matlockite (PbFCl) [P4/nmm, no. 129] by vdW-DF3-opt1 => computed smallest direct gap 3.374 eV; vs experimental value: band gap 5.2 eV (single crystal, reflection spectroscopy)
AlN [P4₂/mnm, no. 136], at 3 gigapascals by HSE06 => computed smallest direct gap 5.322 eV; vs experimental value: AlN (F-43m): smallest direct gap 5.93 eV (film, spectroscopic ellipsometry)
ordered MgSe₀.₅Te₀.₅ [R-3m, no. 166], at 1 gigapascals by AM05 => computed smallest direct gap 1.351 eV
CuAl₃As₂Se₂ [P-4m2, no. 115], cell parameters taken from CuAl₃As₂Te₂ by PBEsol => computed smallest direct gap 0.305 eV
C₂H₃AgClN [P2₁/m, no. 11], at 6 gigapascals by DD-RSH-CAM => computed smallest direct gap 5.314 eV
NaLi2AuI4 [I-42m] by WC => computed smallest direct gap 2.553 eV
KGaO₂ [P6₃/mmc, no. 194] by HSE06 => computed smallest direct gap 5.190 eV
Cs₃H₂F [P-3m1, no. 164] by PBEsol+D3(BJ) => computed smallest direct gap 2.764 eV
Mg₃BeN₂O [P4/mmm, no. 123] by GW (G₀W₀@HSE06) => computed smallest direct gap 3.425 eV
BiGaSe₂Te [P2₁/m, no. 11], at 3 gigapascals by r2SCAN+D3(BJ) => computed smallest direct gap 0.498 eV
In₃GaSe₃S [R3m, no. 160], at 1 gigapascals by GAM => computed smallest direct gap 0.674 eV
GaAl4N5 [R3m], at 4 GPa by HSE06 => computed smallest direct gap 4.691 eV